Simulation summary

Formula  Symmetry  System  expt.  Functional  Remark  Result
AgBaN  C2/c, no. 15  uniaxial strain ∥ [010]: +2.4%  -  DFT (PBEsol)  -  energy relative to the unstrained cell 2.215 meV/atom; uniaxial stress, positive in tension 1.417 GPa
BrEu2P  R-3m, no. 166  uniaxial strain ∥ [11-20]: +2%  -  hybrid DFT (HSE06)  -  magnetic moment 3.50 μB/atom
AgMg4Pd2Rh  R-3m, no. 166  -  -  DFT (PBEsol)  -  formation energy -0.51 eV/atom
Al5Ga3N8  Pm, no. 6  Pm chemical order, 58% hetero-pairs  -  DFT (LDA)  doubtful: it includes the strain energy of another functional's geometry  formation energy -1.41 eV/atom
AsCuSr  P4/nmm, no. 129  -  -  DFT (PBEsol)  -  shear modulus (Hill average) 34.36 GPa; Young's modulus (Hill average) 85.81 GPa; elastic constant C11 108.9 GPa; elastic constant C12 28.51 GPa; elastic constant C13 39.15 GPa; elastic constant C33 82.49 GPa
Zr5Cu3  P4/mmm  -  -  EAM (force field)  -  lowest optical phonon at the zone centre (negative if imaginary) 61.64 cm⁻¹
Ni4SbSn3  C2/m, no. 12  -  -  DFT (r2SCAN)  -  density 8.702 g/cm³; mean distance to the nearest neighbour 2.555 Å; lattice constant a 10.09 Å; lattice constant b 7.883 Å; lattice constant c 8.498 Å; β of the conventional cell 126.4 °
Ag2BaCuIn  I4mm, no. 107  uniaxial strain ∥ [001]: -1.5%  -  DFT (r2SCAN)  -  mean transverse strain 0.548 %
Au3Ti  Pmmn, no. 59  -  -  DFT (LDA)  -  reflectance at 589 nm 45.73 %; refractive index at 589 nm 3.373; extinction coefficient at 589 nm 2.396; refractive index at 193 nm 1.150; extinction coefficient at 193 nm 1.914
BiIrTi6  Pm-3, no. 200  under 6 GPa  -  rMS-RPBEl  doubtful: the average over energy may be far from the value at the Fermi level itself, and can even change the other way  density of states within about 0.2 eV of the Fermi level 1.055 states/eV per atom
VNbO4  I-4m2  -  -  DFT (PBEsol)  -  formation energy -2.56 eV/atom
C7H3ClN2O2  P-1, no. 2  biaxial ε∥ = +0.75%, (001) plane  unstrained C7H3ClN2O2 (P-1): volume = 12.91 Å³/atom (294 K, diffraction)  r2SCAN+D3(BJ)  -  volume 12.3 Å³/atom
C20H17ClN2O4  P1, no. 1  -  -  HSE06+D3  doubtful  electron effective mass 5.17 m_e
GaIn3N2Sb2  Pm, no. 6  -  -  OFR2  -  calculated band gap 0.00 eV
MnSn2  I4/mcm, no. 140  -  a = 6.66, c = 5.44 Å (CuAl2 type, X-ray diffraction)  DFT (r2SCAN)  -  lattice constant a 6.751 Å; lattice constant c 5.655 Å; density 7.534 g/cm³; mean distance to the nearest neighbour 2.871 Å; shortest distance from Sn to its first shell of neighbours 2.892 Å; longest distance from Sn to its first shell of neighbours 3.594 Å
VZn3  P6_3/mmc, no. 194  -  -  SevenNet-0 (machine-learned potential)  -  lowest optical phonon at the zone centre (negative if imaginary) 61.59 cm⁻¹